Computed values

* Hf2ZrTiS4Se4 (space group C2/m): r2SCAN+D3(BJ) crystallographic density D_x 5.621 g cm⁻³, mean nearest-neighbour (NN) spacing 2.532 angstrom, a 12.05 angstrom, unit-cell edge length b 7.296 angstrom, cell length c 8.638 angstrom, β angle of the conventional unit cell 133.0 deg
* Zn2TiSnO6 (space group R3), at the lattice parameters of Zn2HfSnO6: PBEsol+DMFT largest long-lived d-shell local moment in the paramagnetic state 0.027 μ_B, maximum equal-time d-shell moment 1.156 μ_B
* MgV2O2F8 (space group C2/m): SCAN+rVV10 (remark: doubtful) directional harmonic mean hole mass ⟨1/m_h*⟩⁻¹ 6.974 m_0
* tetradymite (Bi2Te2S) (space group R-3m), +3.6% shear strain between [11-20] and [0001]: rev-vdW-DF2 lowest Γ-point phonon frequency excluding acoustic modes (imaginary reported as negative) 36.93 cm^-1
* AgNi2Co3 (space group P4/mmm): vdW-DF-cx (remark: doubtful: it includes the strain energy of another functional's geometry) ΔH_f 0.2 eV/atom
* ZrPd2Zn3 (space group P4mm): r2SCAN meta-GGA lowest Γ-point phonon frequency excluding acoustic modes (imaginary reported as negative) 81.33 cm^-1
* WNi2 (space group P6/mmm): LAK ΔH_f 0.1 eV/atom
* Rh2Pd3 (space group I4/mmm): PET-OMat-S (machine-learned potential) lowest Γ-point phonon frequency excluding acoustic modes (imaginary reported as negative) 85.27 cm^-1
* Hf2VC (space group P63/mmc): DFT (PBEsol) ΔH_f -0.2 eV/atom
* CaInO6I (space group P312): r2SCAN meta-GGA ΔH_f -1.5 eV/atom
* Sc2InAlN4 (space group C2/m): r2SCAN meta-GGA cell volume per atom 11 Å3/atom
* α-Sb2Te3, +0.8% [1-100] uniaxial strain: rVV10 cell volume per atom 34 Å3/atom [experiment: unstrained Sb2Te3 (R-3m): volume = 31.24 Å³/atom (diffraction)]